[PET-OMat-S (machine-learned potential)] Ba₂AuIn₃ (Cm), 8 GPa (remark: without LO-TO splitting): highest phonon wavenumber at q = 0 (without LO–TO splitting) = 163 cm^-1
[GGA-PBEsol] MgPb₄S₅ (Immm): K0 = 61 GPa
[rVV10+U] TiMnSn₂O₈ (Immm): net magnetic moment μ = 0.25 Bohr magnetons per atom
[r2SCAN+D4] Ba4BiTe2Br (I4/mmm): calculated Eg (direct) = 0.811 eV
[DD-PBE0] SnO₂ (I4̄): calculated Eg (direct) = 6.024 eV; vs experimental value: SnO2 (rutile, P42/mnm): band gap = 3.59 eV (direct forbidden)
[rVV10] SnS₂ (I4/mmm) (remark: without LO-TO splitting): highest phonon wavenumber at q = 0 (without LO–TO splitting) = 213 cm^-1; vs experimental value: SnS2 (P-3m1): highest zone-centre phonon = 339 cm⁻¹ (single crystal, room-temperature far-infrared reflectivity)
[LDA] Cd₃MgS₂Se₂ (R3m): heat of formation = -0.78 eV/atom
[HSE] Sr₃Sn₂O₇ (Cmmm), at the lattice parameters of Ba₃Sn₂O₇: calculated bandgap = 3.29 eV
[GGA-PBEsol] LaSF (P6̄m2): one-third of the trace of the high-frequency dielectric tensor = 5.921, n_avg (long-wavelength limit, mean over directions) = 2.433, optical anisotropy Δn (ne − no) = 0.066; vs experimental value: LaSF (tetragonal, PbFCl type, P4/nmm): refractive index = 2.06 (least principal value, immersion)
[optB86b-vdW] MgK₂ZnF₆ (Fm3̄m) (remark: doubtful: it includes the strain energy of another functional's geometry): heat of formation = -3.09 eV/atom
[PET-OMAD-S (machine-learned potential)] IrPtSi (F-43m) (remark: without LO-TO splitting): highest phonon wavenumber at q = 0 (without LO–TO splitting) = 368 cm^-1
[HSE03] Ni₈Sn (I4/mmm), biaxial ε∥ = -3%, (001) plane: electronic DOS in a window of about ±0.2 eV centered on the Fermi energy = 0.338 states/eV per atom, electron spin polarization in an energy window around EF = -20.33 %, maximum atom-resolved spin moment = 0.833 μB
[r²SCAN] CsRbPb₂Br₆ (Pmn2₁): cell volume per atom = 37.2 Å^3/atom
[r²SCAN] BaPdSiGe₂ (I4mm): electronic DOS in a window of about ±0.2 eV centered on the Fermi energy = 0.378 states/eV per atom
[r2SCAN+D3(BJ)] CsTiO6Cl (P312): static dielectric constant ε0 = 12.3
[r²SCAN] In₆GaP₄As₃ (R3m): heat of formation = -0.38 eV/atom